Calculated properties

Q: What does PBE give for AlScO3 in Pnma?
A: The V/N is 10.8 Å³ per atom.
As measured, it has a volume of 9.30 Å³/atom (293 K, diffraction).

Q: What does PBEsol give for La<sub>2</sub>FeCoO<sub>6</sub> in P-1, triclinic?
A: The net magnetic moment μ is 0.50 μ_B/atom.

Task: estimate the PET-OMat-S (machine-learned potential) result for Mo<sub>2</sub>P in I4<sub>1</sub>/amd, tetragonal.
Answer: V/N 15.7 Å³ per atom

Task: estimate the PBEsol result for Mo<sub>6</sub>PbS<sub>8</sub> Chevrel phase (biaxial ε<sub>∥</sub> = +3%, (0001) plane).
Answer: unit-cell parameter a 9.359 Å, c-axis lattice parameter 11.30 Å, density 6.039 g cm⁻³, average distance from each atom to its closest neighbor 2.426 Å, min. Mo–1NN distance 2.375 Å and d<sub>max</sub> from Mo to its first coordination shell 2.713 Å
In experiments on unstrained Mo6PbS8 (Chevrel, R-3), the density is 6.18 g/cm³. In experiments on unstrained Mo6PbS8 (rhombohedral, R-3), a = 9.2, c = 11.43 Å (hexagonal axes).

Q: What does LDA give for wurtzite CdSe in P63mc?
A: The V/N is 27.2 Å³ per atom.
Experiment gives it a volume of 28.05 Å³/atom (diffraction).

Task: estimate the GLLB-SC result for Hf<sub>2</sub>GeSiO<sub>8</sub> in Cmm2, orthorhombic (applied [001]–[100] shear of +3.6%).
Answer: hole conductivity effective mass (directional harmonic mean) 2.410 m₀

Q: What does PET-OMAD-S (machine-learned potential) give for InGa<sub>2</sub>P<sub>3</sub> in Imm2, orthorhombic?
A: The V/N is 21.8 Å³ per atom.

Task: estimate the LDA result for NaCl-type SnSb.
Answer: average DOS within approximately ±0.2 eV of the Fermi level 0.438 states/eV per atom and Fermi-surface average of v<sub>F</sub> 13.65 10⁵ m/s

Task: estimate the MACE-MPA-0 (machine-learned potential) result for a 2D sheet of In<sub>3</sub>GaSe<sub>3</sub>S (biaxially strained in plane by -1.2%).
Answer: energy relative to the unstrained structure 2.462 meV/atom and mean in-plane stress (σ<sub>xx</sub> + σ<sub>yy</sub>)/2 (negative in compression) -0.979 N/m

Q: What does WC give for Ba<sub>2</sub>TiSnO<sub>6</sub> in P4/mmm, tetragonal?
A: The theoretical band gap E<sub>g</sub> is 2.41 eV.

Q: What does PBEsol give for α-PbO2-type SnO<sub>2</sub> in Pbcn, orthorhombic?
A: The theoretical band gap E<sub>g</sub> is 1.21 eV.
Experimentally, SnO2 (Pbcn) has a band gap of 3.74 eV (film, optical transmission).

Q: What does PBEsol give for WMoO6 in P4cc (at 5 GPa)?
A: The unit-cell parameter a is 5.104 Å, the c-axis lattice parameter is 7.801 Å, the density is 6.141 g cm⁻³, the average distance from each atom to its closest neighbor is 1.814 Å, the min. Mo–1NN distance is 1.719 Å and the d<sub>max</sub> from Mo to its first coordination shell is 1.884 Å.

Q: What does PBEsol give for Ge<sub>4</sub>S<sub>7</sub>Se in R3m, rhombohedral (remark: doubtful: it includes the strain energy of another functional's geometry)?
A: The enthalpy of formation is -0.26 eV per atom.

Q: What does PBE give for TaNb<sub>2</sub>WC<sub>4</sub> in R3m, rhombohedral?
A: The unit-cell parameter a is 3.152 Å, the c-axis lattice parameter is 30.84 Å, the density is 11.24 g cm⁻³ and the average distance from each atom to its closest neighbor is 2.214 Å.

Task: estimate the PBE result for PtAuCuAl in Pmmm, orthorhombic (under an applied pressure of 9 GPa).
Answer: average DOS within approximately ±0.2 eV of the Fermi level 0.345 states/eV per atom

Task: estimate the LDA result for AlHfN<sub>2</sub>F in P-6m2, hexagonal (remark: doubtful: it includes the strain energy of another functional's geometry).
Answer: enthalpy of formation -1.84 eV per atom

Task: estimate the PBEsol result for Ge<sub>2</sub>Si<sub>3</sub>C<sub>5</sub> in P3m1, trigonal (biaxial ε<sub>∥</sub> = -1.5%, (0001) plane).
Answer: theoretical smallest direct gap 3.091 eV

Q: What does PBEsol give for Be<sub>2</sub>Cd<sub>4</sub>SeTe<sub>5</sub> in Pmm2, orthorhombic?
A: The transverse acoustic velocity v<sub>T</sub> in polycrystalline form is 1.825 km s⁻¹ and the elastic Debye temperature θ<sub>D</sub> is 198.5 K.

Q: What does PBE give for Ti4PtPd3Si8 in Pm?
A: The min. Pt–1NN distance is 2.438 Å and the d<sub>max</sub> from Pt to its first coordination shell is 2.706 Å.

Task: estimate the LDA result for TaWCrC in P-3m1, trigonal ([0001] axis strained uniaxially by -2.4%).
Answer: mean transverse normal strain 0.630 %

Task: estimate the GW (G₀W₀@PBE) result for Na<sub>3</sub>SbSeS<sub>3</sub> in R3m, rhombohedral.
Answer: theoretical band gap E<sub>g</sub> 3.22 eV

Task: estimate the revTPSS result for SnSi<sub>2</sub>C<sub>3</sub> in P3m1, trigonal (biaxial ε<sub>∥</sub> = -1%, (0001) plane).
Answer: V/N 12.3 Å³ per atom

Q: What does PBE give for ZrTiO<sub>4</sub> in C2/m, monoclinic (-1.5% biaxial strain parallel to (001), zero out-of-plane strain)?
A: The theoretical band gap E<sub>g</sub> is 2.71 eV.
As measured, unstrained ZrTiO4 (alloy, Pbcn) has a band gap of 3.65 eV (diffuse reflectance at room temperature).

Task: estimate the PBE result for MgInAlO<sub>4</sub> in R3m, rhombohedral.
Answer: unit-cell parameter a 3.316 Å, c-axis lattice parameter 25.40 Å, density 4.739 g cm⁻³ and average distance from each atom to its closest neighbor 1.960 Å

Q: What does r2SCAN give for CoPdNi<sub>2</sub>Si<sub>8</sub> in Cm, monoclinic?
A: The min. Pd–1NN distance is 2.434 Å and the d<sub>max</sub> from Pd to its first coordination shell is 2.485 Å.

Q: What does PBE give for GaAlBi<sub>2</sub> in R3m, rhombohedral?
A: The V/N is 33.5 Å³ per atom.

Task: estimate the MACE-MPA-0 (machine-learned potential) result for Ti<sub>2</sub>CoAl in P4/mmm, tetragonal.
Answer: Hill shear modulus 42.51 GPa, Young's modulus (Voigt–Reuss–Hill average) 115.7 GPa, elastic constant C<sub>11</sub> 176.4 GPa, elastic constant C<sub>12</sub> 90.79 GPa, elastic constant C<sub>13</sub> 144.8 GPa and elastic constant C<sub>33</sub> 198.3 GPa

Q: What does PBE give for YScAlN<sub>3</sub> in Imm2, orthorhombic?
A: The hole conductivity effective mass (directional harmonic mean) is 0.385 m₀.

Q: What does RPBE give for trigonal Li<sub>2</sub>ZrF<sub>6</sub> (biaxial ε<sub>∥</sub> = -0.5%, (0001) plane) (remark: doubtful)?
A: The hole conductivity effective mass (directional harmonic mean) is 4.217 m₀.

Q: What does HSE06@PBE give for hexagonal CdTe?
A: The theoretical smallest direct gap is 1.483 eV.
As measured, CdTe (P63mc) has a band gap of 1.47 eV (film, UV-Vis absorption).

Task: estimate the PBE result for GeS in R3m, rhombohedral ([0001] axis strained uniaxially by +2%).
Answer: V/N 21.3 Å³ per atom
In experiments on unstrained GeS (Pnma), the volume is 20.48 Å³/atom (diffraction).

Q: What does RPBE give for beta-Si3N4 in P63/m?
A: The V/N is 10.8 Å³ per atom.
In experiments on Si3N4 (P63/m), the volume is 10.40 Å³/atom (295 K, diffraction).